* Ta$_2$Cr$_3$Al$_{15}$ (Fmmm): GGA-PBE incompressibility 116 GPa
* pyrite-type osmium diselenide: GGA-PBE incompressibility 159 GPa
* CeMn₃Cr₄O₁₂ (Im-3, No. 204): r²SCAN+U incompressibility 219 GPa
* copper(I) chromite (R$\bar{3}$m): r2SCAN meta-GGA incompressibility 173 GPa [measured: bulk modulus 156.7 GPa (powder, high-pressure X-ray diffraction)]
* KZr$_2$Ga$_2$Te$_2$ (I4/mmm): r2SCAN meta-GGA incompressibility 55 GPa
* vanadium dioxide fluoride (P3$_2$): r²SCAN+U incompressibility 81 GPa
* TlSnSbO6 (P-421m): r²SCAN+rVV10 incompressibility 188 GPa
* Nb$_2$BS (P6$_3$/mmc): GGA-PBE incompressibility 186 GPa
* MgNi2H3 (I4/mmm): GGA-PBE incompressibility 124 GPa
* Zr6FeSn2 (P-62m), no spin: r2SCAN meta-GGA incompressibility 114 GPa
* KV$_3$O$_6$(SeO$_3$)$_2$ (P6$_3$): r²SCAN+rVV10 incompressibility 44 GPa
* BeB2Se4 (I-42m): r2SCAN meta-GGA incompressibility 82 GPa
* BaMg2Pt (Cmcm): GGA-PBE incompressibility 36 GPa
* CeScCSe (P63mc): GGA-PBE incompressibility 97 GPa
* LaCoIrSi$_2$ (I$\bar{4}$m2): GGA-PBE incompressibility 133 GPa
* Be$_3$SiB$_2$ (I$\bar{4}$2d): GGA-PBE incompressibility 160 GPa
* BaTa2O6 (C2/m): r2SCAN meta-GGA incompressibility 94 GPa
* MnWO₃F₃ (P1, No. 1): r²SCAN+U incompressibility 32 GPa
* B2 YAu: r2SCAN meta-GGA incompressibility 95 GPa
* AgSr$_2$CuO$_4$ (P4/mmm): r2SCAN meta-GGA incompressibility 112 GPa
* Cu$_2$PO$_4$ (I$\bar{4}$2m): r2SCAN meta-GGA incompressibility 85 GPa
* TaCoSi (Pnma): r2SCAN meta-GGA incompressibility 253 GPa
* CuAu-type LiBi, treated as non-magnetic: r2SCAN meta-GGA incompressibility 38 GPa
* W$_2$Pt$_4$Sb (P4/mmm): r2SCAN meta-GGA incompressibility 197 GPa
* Rb3Pt4In3 (Cmmm): r2SCAN meta-GGA incompressibility 52 GPa
* ErRuSi (Pnma): GGA-PBE incompressibility 138 GPa
* RbPt$_2$HgTl (Pmmm): r2SCAN meta-GGA incompressibility 62 GPa
* TlMn$_3$AlO$_8$ (Cm): r²SCAN+rVV10 incompressibility 176 GPa
* Th$_2$ScH$_6$ (I4/mmm): r²SCAN+rVV10 incompressibility 94 GPa
* Pr2Fe2O3S2 (I4/mmm): r2SCAN meta-GGA incompressibility 97 GPa
* Ti$_2$As (I4/mmm): r2SCAN meta-GGA incompressibility 144 GPa
* GdMgCu$_2$ (Fm$\bar{3}$m): r2SCAN meta-GGA incompressibility 73 GPa